Calculated properties

Q: What does r²SCAN give for Al₂Ir₃Mn (P-3m1, No. 164)?
A: The elastic constant C13 is 137.8 GPa, the elastic constant C33 is 435.4 GPa, the elastic constant C44 is 117.2 GPa, the largest spin moment on one atom is 3.832 μB, the Poisson's ratio (Hill average) is 0.277 and the longitudinal speed of sound in a polycrystal is 5.401 km/s.

Task: estimate the HSE06 result for LiLa2FeO6 (R-3) (remark: not the ground state).
Answer: lattice constant a 5.448 Å and lattice constant c 13.05 Å

Q: What does MACE-MPA-0 (machine-learned potential) give for VTiGe (P4/nmm, No. 129)?
A: The formation energy is -0.58 eV per atom.

Q: What does rVV10 give for PtHgCl₆ (C2/m, No. 12)?
A: The bulk modulus is 25 GPa.

Q: What does HSE06 give for the neutral V_Zn defect (13-fold site) in Zn₄PdHf (P4/mmm, No. 123) (24-site supercell)?
A: The density of states within about 0.4 eV of the Fermi level is 0.421 states/eV per atom.

Q: What does HSE06 give for Ti substituting for V in ZrVGe (I4/mmm) (1 in 10) (remark: doubtful: it includes the strain energy of another functional's geometry)?
A: The substitution energy is -0.17 eV.

Task: estimate the HISS result for the neutral V_Cl defect (5-fold site) in KCsCl₂F₂ (I4mm, No. 107) (30-site supercell) (remark: doubtful).
Answer: computed widest gap near the Fermi level 4.017 eV

Task: estimate the LDA result for the neutral Siᵢ defect in Hf₄SiN₃ (P6₃/mmc, No. 194) (48-atom supercell, referenced to the pure elements) (remark: doubtful: it includes the strain energy of another functional's geometry).
Answer: formation energy 0.60 eV

Task: estimate the r²SCAN result for rhombohedral CaC₆.
Answer: lattice constant a 4.328 Å and lattice constant c 13.39 Å
In experiments on CaC6 (R-3m), a = 4.324 Å (polycrystal, X-ray diffraction).

Q: What does mBEEF give for Zr6GaAl (P-6m2)?
A: The density of states within about 0.4 eV of the Fermi level is 0.851 states/eV per atom.

Q: What does PBEsol give for the (110) surface of VSnO4 (I41md) (9.2 Å film) (remark: doubtful)?
A: The work function is 5.63 eV.

Q: What does B3PW91 give for CsNaZnS2 (C2/c)?
A: The computed band gap is 3.90 eV.

Task: estimate the r2SCAN+rVV10 result for OsSrO₃ (C2/m, No. 12).
Answer: formation energy -2.00 eV per atom

Q: What does PBEsol give for the Pd_Al defect in D0c AlPt₃ (Pd doping level: 12.5%)?
A: The density of states within about 0.4 eV of the Fermi level is 0.743 states/eV per atom.

Q: What does r2SCAN-L give for the neutral Y_Sb defect in Pd₄YSb₂ (P4₂/mnm, No. 136) (28-site supercell)?
A: The density of states within about 0.4 eV of the Fermi level is 0.471 states/eV per atom.

Task: estimate the HISS result for a freestanding sheet of Ga₂SeS (P2/m, No. 10) (1-layer-thick film).
Answer: computed band gap 3.45 eV

Q: What does MACE-MPA-0 (machine-learned potential) give for the neutral V_C defect in ZrHf₃CN₃ (Pm-3m, No. 221) (32-atom supercell, referenced to the pure elements)?
A: The formation energy is 2.23 eV.

Q: What does LAK give for the (110) cubic boron arsenide surface (F-43m, No. 216) (slab thickness = 22.0 Å)?
A: The electron affinity is 4.62 eV.

Task: estimate the WC result for the As_Se defect in Al₂BaS₂Se₂ (Cccm, No. 66) (As doping level: 25%).
Answer: computed widest gap near the Fermi level 2.445 eV and computed gap between filled and empty levels 0.022 eV

Q: What does HSE12s give for W₂S₃Te (C2/m, No. 12)?
A: The computed band gap is 1.06 eV.

Q: What does PBEsol give for HfUCsTe₅ (Pmma, No. 51)?
A: The density of states within about 0.4 eV of the Fermi level is 0.852 states/eV per atom, the spin polarisation near the Fermi level is 71.82 % and the largest spin moment on one atom is 1.913 μB.

Task: estimate the r2SCAN+SOC result for the neutral Ag_Al defect (site 2 of 3) in Al₅Ag₇Y (C2, No. 5) (26-atom supercell, referenced to the pure elements) (remark: doubtful: it includes the strain energy of another functional's geometry).
Answer: formation energy 0.36 eV

Q: What does PBEsol give for SiSe₂ (silicon diselenide) (I-42d, No. 122)?
A: The volume is 25.4 Å³ per atom.
In the lab, SiSe2 (Ibam) shows a volume of 28.28 Å³/atom (diffraction).

Task: estimate the PBEsol result for the (001) Al₂V₅ surface (C2/m, No. 12) (slab thickness = 13.2 Å).
Answer: density of states within about 0.2 eV of the Fermi level 1.216 states/eV per atom